First-principles data

SrPb4Se4S (space group Immm), -2% biaxial strain in the (100) plane by DFT-PBEsol (remark: doubtful) => hole effective mass (harmonic mean over directions) 0.181 m0
Bi2O2S (bismuth oxysulphide) (space group No. 58), +0.5% biaxial strain in the (100) plane by rSCAN (remark: doubtful) => hole effective mass (harmonic mean over directions) 0.898 m0
InLaRb2O4 (space group No. 10) by vdW-DF-cx => hole effective mass (harmonic mean over directions) 1.440 m0
GaAuCl4 (space group No. 2), on the lattice of HgGaCl4 by rev-vdW-DF2 (remark: doubtful) => hole effective mass (harmonic mean over directions) 2.028 m0
C18H8N4O2 (space group C2/m), +2% uniaxial strain along [100] by rVV10 (remark: doubtful) => hole effective mass (harmonic mean over directions) 1.861 m0
Zn4CdS2Se3 (space group No. 44), -1% biaxial strain in the (100) plane by DFT-r2SCAN => hole effective mass (harmonic mean over directions) 0.337 m0, strain-induced change in total energy 1.731 meV/atom, avg. in-plane stress (+ = tension) -1.238 GPa
Fe2MgSr3O9 (space group No. 164), -1.5% biaxial strain in the (0001) plane by LAK => hole effective mass (harmonic mean over directions) 1.227 m0, maximum local spin moment 2.588 Bohr magnetons
CdAuKS2 (space group No. 13) by DFT-r2SCAN => hole effective mass (harmonic mean over directions) 0.949 m0, G_Hill 10.07 GPa, VRH-averaged elastic modulus E 26.63 GPa, VRH Poisson's ratio 0.322, longitudinal wave speed c_L in a polycrystal 2.710 km/s
C12H16Cl4N2O6Pt (space group No. 2), at 4 GPa by DFT (LDA) => hole effective mass (harmonic mean over directions) 1.627 m0
orthorhombic iron disilicide, at 4 GPa by OFR2 => hole effective mass (harmonic mean over directions) 0.264 m0; vs observed: FeSi2 (Cmce) at ambient pressure: hole mass 0.9 m_e (multi-band fit to Udono's measured conductivity)
SrN6 (space group P21/m) by DFT-r2SCAN => hole effective mass (harmonic mean over directions) 3.348 m0, G_Hill 15.04 GPa, VRH-averaged elastic modulus E 40.69 GPa, VRH Poisson's ratio 0.352, longitudinal wave speed c_L in a polycrystal 4.812 km/s
CaGe2S3 (space group I4/mmm), on the lattice of CaSn2S3 by DFT (LDA) => hole effective mass (harmonic mean over directions) 0.147 m0